First-principles data

Task: estimate the r²SCAN result for löllingite (iron diarsenide).
Answer: heat of formation -0.1 eV/atom
When it is measured, the formation enthalpy is -0.2971 eV/atom (powder, high-temperature calorimetry by Stolyarova).

Task: estimate the r2SCAN+rVV10 result for CdIn4As4S (R3m).
Answer: heat of formation -0.4 eV/atom